Computed values

BaCuF4 (space group No. 36), -1% uniaxial strain along [100]
functional: PBEsol
volume: 14.1 Å³ per atom
measured: unstrained BaCuF4 (Cmc21): volume 14.46 Å³/atom (diffraction)

FePdPt2 (space group Pmmm), +0.75% shear strain between [010] and [100]
functional: PBEsol
density of states within about 0.4 eV of the Fermi level: 1.006 states/eV per atom
largest spin moment on one atom: 3.223 μB
energy relative to the unstrained cell: 0.300 meV/atom
shear stress: 0.905 GPa